Simulation summary

Calculations on cubic perovskite barium titanate with DFT-r2SCAN yield a volume of 12.9 Å³ per atom. Experimentally, it has a volume of 12.89 Å³/atom (diffraction). Calculations on InGaPAs [P4̄m2] ((001) plane strained biaxially by +1.5%) with PET-MAD-S 1.6 (machine-learned potential) yield an energy relative to the unstrained cell of 3.182 meV/atom and a mean in-plane stress, positive in tension of 1.388 GPa. With DFT-r2SCAN, we obtain for lead diselenite (PbSe₂O₅) [P2₁/c] (ε_[010] = -1.5%, uniaxial) a longest distance from Se to its first shell of neighbours of 1.855 Å and a mean transverse strain of 0.326 %. With optB88-vdW, we obtain for ZrTiSn₂Te₈ [P2/m] a density of states within about 0.4 eV of the Fermi level of 0.564 states/eV per atom.